Calculated properties

HSE06@PBE predicts that W3MoS2Se6 (Pm) has a calculated smallest direct gap of 1.620 eV.
DFT (LDA) predicts that ordered MoS0.5Se1.5 (P3m1, #156) (ε_biax = +1% in the (0001) plane) has a calculated smallest direct gap of 1.018 eV.
Measurements on Ga0.75Al0.25As (alloy, F-43m) find a band gap of 1.81 eV (film, 300 K, direct, reflectivity). DFT (PBE) predicts that ordered Ga0.75Al0.25As (Amm2, #38) (-1.5% [001] uniaxial strain) has a calculated smallest direct gap of 0.413 eV.
In experiments on BAs (F-43m), the smallest direct gap is 4.12 eV (298 K, ellipsometry). GW (G0W0 from PBE) predicts that cubic BAs (F-43m) has a calculated smallest direct gap of 4.098 eV.
hybrid DFT (HSE06) predicts that a sheet of FeCl3 has a calculated smallest direct gap of 3.076 eV and a largest spin moment on one atom of 4.092 μB.
In the lab, Mg0.5Zn0.5O (alloy, P63mc) shows a band gap of 4.5 eV (film). HSE06@PBE predicts that ordered Mg0.5Zn0.5O (P3m1, #156) (under an applied pressure of 2.5 GPa) has a calculated smallest direct gap of 3.656 eV.
GW (G0W0 from PBE) predicts that rhombohedral AsF6K (R-3, #148) has a calculated smallest direct gap of 9.725 eV.
HSE06@PBE predicts that AlGaMgO4 (Imma, #74) (ε_biax = +3% in the (001) plane) has a calculated smallest direct gap of 5.353 eV.
r2SCAN+rVV10 predicts that PtSe8Sn3 (P-3m1, #164) (ε_biax = -0.8% in the (0001) plane) has a calculated smallest direct gap of 1.215 eV.
AM05 predicts that a freestanding sheet of SSb6Te8 (both in-plane lattice constants changed by +0.8%) has a calculated smallest direct gap of 0.830 eV.
HSE06@PBE predicts that GaLuO3 (C2/m, #12) has a calculated smallest direct gap of 4.681 eV.
DFT (LDA) predicts that a freestanding sheet of ordered ZrS1.25Se0.75 has a calculated smallest direct gap of 0.594 eV.
HSE06@PBE gives ordered Si0.5Ge2.5N4 (Pm, #6) (ε_biax = -0.75% in the (010) plane) a calculated smallest direct gap of 4.203 eV.
HSE06@PBE predicts that Ba3F10Hf (Pmmm, #47) has a calculated smallest direct gap of 7.850 eV.
DFT (PBEsol) gives Ag3Cu5O4 (Cm, #8) (-0.8% [001] uniaxial strain) a calculated smallest direct gap of 0.318 eV.
Experiment gives unstrained CaF2 (fluorite, Fm-3m) a smallest direct gap of 11.7 eV (single crystal, Γ15-Γ1 interband transition, above exciton peak, reflection spectra). revPBE+D3(BJ) gives cubic CaF2 (+3% [001] uniaxial strain, lateral dimensions fixed) a calculated smallest direct gap of 7.342 eV.
HSE06@PBE gives ordered Ga0.5Al0.5N (P3m1, #156) a calculated smallest direct gap of 4.220 eV.
r2SCAN+D3(BJ) gives ordered AgCl0.25I0.75 (P3m1, #156) (-1% [11-20] uniaxial strain) a calculated smallest direct gap of 1.465 eV.
In the lab, O2Sn (rutile, P42/mnm) at ambient pressure shows a band gap of 3.8 eV (powder, UV-vis-NIR diffuse reflectance). DFT (PBE) predicts that O2Sn (P3121, #152) (under an applied pressure of 5 GPa) has a calculated smallest direct gap of 1.422 eV.
GW (G0W0 from PBE) gives Al2GaN4Y (P3m1, #156) (-3% [0001] uniaxial strain) a calculated smallest direct gap of 3.570 eV.
GW (G0W0 from PBE) predicts that InGaAl2P4 (R3m) has a calculated smallest direct gap of 2.154 eV.
HSE06@PBE gives HgZnGa4S8 (C2) (at 6 GPa) a calculated smallest direct gap of 2.867 eV.
Experiment gives unstrained O4TaY (C2/c) a band gap of 5.0 eV (transmittance). HSE06@PBE gives M'-type O4TaY ((001) plane strained biaxially by +1.6%, remaining dimensions unchanged) a calculated smallest direct gap of 6.273 eV.
In experiments on CaLa2S4 (Th3P4 type, I-43d), the band gap is 2.7 eV (powder). vdW-DF2 gives CaLa2S4 (I-42d, #122) a calculated smallest direct gap of 2.174 eV.